Calculated properties

Calculations on rhombohedral Ni3AuP8 (R-3, no. 148) with r2SCAN yield an Au quadrupolar coupling constant C_Q (absolute value) of 11.8 MHz and a highest NQR transition frequency for Au of 5.90 MHz. Calculations on Sn vacancy in BaZn3Sn4O12 (Im-3) with r2SCAN with HSE06 band edges yield an E(0/4-) - E_VBM of 1.79 eV and an E_CBM - E(0/4-) of 1.16 eV. Calculations on tetragonal Sr3Ag2Fe2O5S2 (I4/mmm, no. 139) with r2SCAN + SOC yield a magnetocrystalline anisotropy constant of -0.25 MJ/m³ and a magnetic anisotropy energy (MAE) of -0.17 meV per magnetic atom. Calculations on AgSbO3 (Fd-3m) (on the r2SCAN structure) with G0W0 from r2SCAN, plus r2SCAN's shift by spin-orbit coupling yield a calculated minimum direct band gap of 2.61 eV. As measured, AgSbO3 (Fd-3m) has an optical gap of 2.3 eV (at room temperature, by spectroscopic ellipsometry, on a polished pressed pellet). With r2SCAN+U, we obtain for tetragonal MnSbO4 (I4_1md, no. 109) a centre of gravity of the occupied O 2p states with respect to the top of the valence band of -4.02 eV. With r2SCAN+rVV10, we obtain for a neutral Cd vacancy in Ag2CdSiSe4 (I-42m) (Cd-rich) an energy of formation with atoms fixed at their unrelaxed positions of 2.90 eV. Calculations on a Bi12GeO20(100)/HfO2(001) [Pbca] junction with r2SCAN+rVV10 with HSE06 band edges (remark: this method missed its lab check) yield an E_c(Bi12GeO20) - E_c(HfO2) of -1.70 eV. With r2SCAN, we obtain for monoclinic K3Mn2O8 (C2/m, no. 12) a magnetic ordering (Curie) temperature of 62 K, a quadratic spin-wave dispersion coefficient of 322 meV Å² and an A_exch of 0.65 pJ/m. Calculations on hole-type charge carriers in rhombohedral Bi3InS6 (R3m, no. 160) with HSE06 + SOC yield a peak τ-scaled power factor σS²/τ at 300 K of 7.7 ×10¹⁰ W/(m K² s), a peak τ-scaled power factor σS²/τ at 600 K of 17 ×10¹⁰ W/(m K² s) and a peak τ-scaled power factor σS²/τ at 900 K of 29 ×10¹⁰ W/(m K² s). Calculations on Au-197 Mossbauer data on orthorhombic K3AuSn4 (Pmmn, no. 59) with r2SCAN yield an Au quadrupole splitting of -4.30 mm/s, a V_zz at the Au nucleus of -40.3 ×10²¹ V/m² and an EFG asymmetry (Au) of 0.20. Calculations on Pd8Au (I4/mmm) with r2SCAN yield a V_zz at the Au nucleus of 0.29 ×10²¹ V/m², an EFG asymmetry (Au) of 0.00, an Au quadrupolar coupling constant C_Q (absolute value) of 3.88 MHz and a highest NQR transition frequency for Au of 1.94 MHz. With r2SCAN+rVV10 with HSE06 band edges, we obtain for monolayer BiOCl on Ni(111) (remark: this method failed a lab check: a barrier's change between two contacts, against spectra) a φ_Bn of -0.435 eV. With r2SCAN, we obtain for rhombohedral LiIrF6 (R-3, no. 148) an EFG asymmetry (Li) of 0.34, a V_zz at the Ir nucleus of 45.4 ×10²¹ V/m² and an EFG asymmetry (Ir) of 0.10. With r2SCAN with HSE06 band edges, we obtain for a native arsenic interstitial in cubic Ga8As7P (F-43m, no. 216) an E_ZPL (hole capture, initial charge -1) of 0.94 eV, a structural relaxation energy after a defect of charge -1 captures a hole of 0.23 eV, an average phonon energy for hole capture in charge state -1 of 25 meV, a peak photon energy emitted if hole capture by the -1 charge state is radiative of 0.70 eV and a free-to-bound emission linewidth at 300 K (hole capture in charge state -1) of 0.27 eV. With r2SCAN with HSE06 band edges, we obtain for europium on the samarium site in rhombohedral RbSmO2 (R-3m, no. 166) (in the growth regime where the defect forms most readily) a defect formation energy of the +1 charge state for E_F at the valence band edge of -1.11 eV and a defect formation energy of the 0 charge state for E_F at the valence band edge of 0.01 eV. With r2SCAN, we obtain for Th2O(PO4)2 (Cmce) (at 300 K) a median free path ℓ of the phonons that carry heat of 22 nm. With r2SCAN+rVV10 with HSE06 band edges, we obtain for Sr2Ru3O10(10-1) on Bi2OS2(001) (remark: this method failed a lab check: a barrier's change between two metals on one substrate) a φ_Bn of 0.06 eV and a φ_Bp of 0.61 eV. Calculations on monoclinic Fe6Rh5Pt (P2/m, no. 10) with r2SCAN yield a V_zz at the Pt nucleus of -2.73 ×10²¹ V/m² and an EFG asymmetry (Pt) of 0.74. Calculations on hole-type charge carriers in rhombohedral BiSb3Te6 (R3m, no. 160) with r2SCAN + SOC (remark: The undoped crystal's own electrons and holes change the coefficient by 10 μV/K or more up to 10¹⁹ per cm³ at 300 K, up to 10¹⁹ at 600 K and up to 10²⁰ at 900 K, and the second set's often at heavier doping and lower temperature too. Those values hang on the gap, and on giving electrons and holes the same relaxation time. r2SCAN usually makes a gap too narrow. HSE06 gives these bands a gap of 0.13 eV) yield a thermoelectric power (TEP) at 900 K with doping of 1e+21 per cubic centimetre of 82 μV K⁻¹. With r2SCAN + SOC, we obtain for trigonal KMnInF6 (P-31c, no. 163) a magnetocrystalline anisotropy constant of -0.0069 MJ/m³ and a magnetic anisotropy energy (MAE) of -0.0066 meV per magnetic atom. With r2SCAN+U shifted to the HSE06 gap, we obtain for orthorhombic SrMn3(PO4)3 (Imma, no. 74) a 589 nm absorption coefficient due to k-conserving transitions of 9.2 per μm. Calculations on K4IrO5 (I4) with r2SCAN yield an Ir quadrupolar coupling constant C_Q (absolute value) of 1198 MHz and a highest NQR transition frequency for Ir of 599 MHz. With r2SCAN, we obtain for Ir-193 Mossbauer data on tetragonal Ca2IrCu (P4/mmm, no. 123) an Ir quadrupole splitting of 2.06 mm/s, a V_zz at the Ir nucleus of 13.4 ×10²¹ V/m² and an EFG asymmetry (Ir) of 0.00. Calculations on orthorhombic CoNi2 (Pnma, no. 62) with r2SCAN + SOC yield a m_orb(Co) for M ∥ a of 0.079 μ_B. Calculations on a Bi2Se3/antimonene van der Waals heterostructure with HSE06 with a spin-orbit shift (remark: unreliable, as it has next to no gap) yield a calculated band gap E_g of antimonene of 1.466 eV and a calculated band gap E_g of Bi2Se3 of 0.792 eV. With r2SCAN, we obtain for triclinic Gd2Zn(SO4)2(TeO3)2 (P-1, no. 2) (at 300 kelvin) a median free path ℓ of the phonons that carry heat of 19 nm and a median relaxation time of heat-carrying phonons of 7.6 ps. Calculations on triclinic LaCoN3 (P-1, no. 2) with r2SCAN yield a one-dimensional r.m.s. amplitude of vibration of lanthanum atoms at 0 K of 0.036 angstrom, a one-dimensional r.m.s. amplitude of vibration of cobalt atoms at 0 K of 0.044 angstrom and a one-dimensional r.m.s. amplitude of vibration of nitrogen atoms at 0 K of 0.064 angstrom. With HSE06 + SOC, we obtain for the MgS/Al0.5In0.5P interface on a (110) GaAs substrate (remark: this method failed a lab check: barrier for electrons) an E_c(Al0.5In0.5P) - E_c(MgS) of -0.295 eV. Calculations on gadolinium on the sodium site in cubic Na3AsS3 (sodium thioarsenite) (P2_13, no. 198) (position 4a, x/a = 0.82, y/b = 0.82, z/c = 0.82) with r2SCAN with HSE06 band edges (remark: further charges may be stable; 4f levels left out) yield an E(2+/1+) - E_VBM of 1.83 eV and an E_CBM - E(2+/1+) of 1.60 eV. Calculations on monoclinic Y4C7 (P2_1/c, no. 14) with HSE06 + SOC yield a thermopower S (undoped, T = 600 K) of 36 μV K⁻¹ and a thermopower S (undoped, T = 900 K) of -27 μV K⁻¹. With r2SCAN+rVV10, we obtain for rhombohedral AuHg3Br (R-3m, no. 166) a Hg quadrupolar coupling constant C_Q (absolute value) of 372 MHz and a highest NQR transition frequency for Hg of 188 MHz. With r2SCAN + SOC, we obtain for electrons in MoNiP2 (P63/mmc) (remark: The undoped crystal's own electrons and holes change the coefficient by 10 μV/K or more up to 10²¹ per cm³ at 300 K, up to 10²¹ at 600 K and up to 10²¹ at 900 K, and the second set's often at heavier doping and lower temperature too. Those values hang on the overlap, and on giving electrons and holes the same relaxation time. r2SCAN can close a real gap. HSE06 gives these bands no gap) a peak τ-scaled power factor σS²/τ at 600 K of 0.89 ×10¹⁰ W/(m K² s) and a peak τ-scaled power factor σS²/τ at 900 K of 2.1 ×10¹⁰ W/(m K² s).